aluminium arsenide by PBE+D3 => mean electronic dielectric constant ε∞ 9.356, n_avg (long-wavelength limit, mean over directions) 3.059, optical birefringence (extraordinary minus ordinary) 0.000 [experiment: electronic permittivity 8.16 (300 K), refractive index 2.95 (at 850 nm)]
GeSi3 (P-4m2) by r2SCAN => softest optical mode frequency at q = 0 (negative if unstable) 132.9 cm⁻¹
InAlO3 (R3c) by PBE => E_form -2.23 eV per atom
Ag2AlGaSe4 (I-4) by PET-MAD-S 1.6 (machine-learned potential) => elastic stiffness coefficient c44 23.22 GPa, Poisson's ratio νH in the Hill approximation 0.350, longitudinal sound speed in the polycrystalline material 3.835 km s⁻¹, transverse acoustic velocity vT in polycrystalline form 1.840 km s⁻¹, elastic-constant Debye temperature TD 211.4 K
MgCdTe2 (P4/mmm), uniaxially strained by -1% along [001] by PBEsol => softest optical mode frequency at q = 0 (negative if unstable) 26.57 cm⁻¹
Mg6ZnS7 (R-3m), uniaxially strained by +0.75% along [0001] by MACE-MPA-0 (machine-learned potential) => mean atomic volume 17.7 Å3/atom
wurtzite aluminum monophosphide by GW (G0W0 from PBE) => theoretical bandgap energy 2.78 eV [experiment: AlP (F-43m): band gap 2.49 eV]
InAl2BN4 (Cm) by optB88-vdW (remark: doubtful) => directional harmonic mean hole mass ⟨1/mh*⟩⁻¹ 0.861 m_e
Fe2ZrSi2 (I4/mmm) by rev-vdW-DF2 => mean atomic volume 13.7 Å3/atom
L10 AuNi by WC => net magnetic moment μ 0.19 μB/atom
AlBNSb (P3m1) by LDA => E_form -0.05 eV per atom
Ruddlesden-Popper distrontium titanate (I4/mmm), (110)-plane biaxial strain: +2%, cell clamped out of plane by PW91 (remark: doubtful) => directional harmonic mean hole mass ⟨1/mh*⟩⁻¹ 1.545 m_e
SnGe2SiO8 (C2/m), uniaxially strained by -0.5% along [001] by PBEsol => directional harmonic mean hole mass ⟨1/mh*⟩⁻¹ 1.346 m_e, strain energy per atom 0.184 meV per atom, axial stress under uniaxial loading (tensile positive) -0.967 GPa
SnGeO4 (Cmmm), +2% biaxial strain in the (001) plane by PBE => strain energy per atom 7.889 meV per atom, average in-plane stress (tensile positive) 5.453 GPa
Ga2NP (Cm) by PBEsol => a-axis lattice constant 12.91 Å, unit-cell parameter b 3.518 Å, lattice parameter c 6.081 Å, theoretical density 4.981 g/cm^3, mean nearest-neighbour (NN) spacing 2.072 Å, β (conventional cell) 117.0 deg
W2MoS4Se2 (P3m1), +2% [0001] uniaxial strain, lateral dimensions fixed by GFN1-xTB (tight binding) => directional harmonic mean hole mass ⟨1/mh*⟩⁻¹ 0.908 m_e, strain energy per atom 1.475 meV per atom, axial stress under uniaxial loading (tensile positive) 1.263 GPa
TiGeO4 (Cmmm) by rigid-ion Morse (force field) (remark: without LO-TO splitting) => highest Γ-point phonon frequency 929 cm⁻¹
chalcopyrite MgSiN2 (I-42d) by PBE0 => theoretical lowest direct bandgap 5.680 eV [experiment: MgSiN2 (Pna21): smallest direct gap 6.35 eV (film, optical transmittance)]
tetragonal lead(II) titanate (P4mm) by PBE => theoretical bandgap energy 1.92 eV
stannous sulfide, isolated sheet, +1.6% uniaxial strain along the shortest lattice vector by PBEsol (remark: doubtful: the k-points may have missed a band edge, or a crossing of bands) => ionisation energy 4.51 eV
CsGeBrI2 (Cm) by PBE => E_form -1.09 eV per atom
EuRu2GaAs (I4mm) by MACE-MPA-0 (machine-learned potential) => bulk modulus 94 GPa
CaCdSn2 (P4/mmm) by PET-OMat-S (machine-learned potential) (remark: without LO-TO splitting) => highest Γ-point phonon frequency 186 cm⁻¹
ZrTi2Si2Ge (Cmmm), at 15 gigapascals by PBE => DOS within ~0.2 eV of EF 0.499 states/eV per atom
ScHf2V (Pmm2) by WC => DOS within ~0.2 eV of EF 1.119 states/eV per atom, average Fermi velocity 2.231 10⁵ m/s, spin polarization near the Fermi level 22.20 %, largest single-site spin moment (m_max) 1.161 μB
Mg2SSe (P3m1), at 2 gigapascals by HSE06@PBE => theoretical bandgap energy 3.85 eV
MoHfP2 (P-3m1) by optB88-vdW => DOS within ~0.2 eV of EF 0.441 states/eV per atom
HfTiC2 (Pmmn), +2.25% biaxial strain in the (010) plane by PBE => DOS within ~0.2 eV of EF 0.144 states/eV per atom, average in-plane stress (tensile positive) 11.04 GPa
MgPb2S2Se (Immm) by SCAN => directional harmonic mean hole mass ⟨1/mh*⟩⁻¹ 0.248 m_e
In2Sc4GaN7 (Imm2) by PBE => electron band mass 0.36 m_e
LiInIr4O8 (F-43m), +2% (001) biaxial strain by TPSS => DOS within ~0.4 eV of EF 0.302 states/eV per atom
nickel (Im-3m), at 4.5 gigapascals by r2SCAN => DOS within ~0.2 eV of EF 1.146 states/eV per atom, average Fermi velocity 3.780 10⁵ m/s, spin polarization near the Fermi level -72.77 %, largest single-site spin moment (m_max) 0.701 μB, enthalpy relative to hcp 76.48 meV per atom [experiment: Ni (Fm-3m) at ambient pressure: ordered moment 0.6 μB (for Ni, reduced to saturation at 0 K)]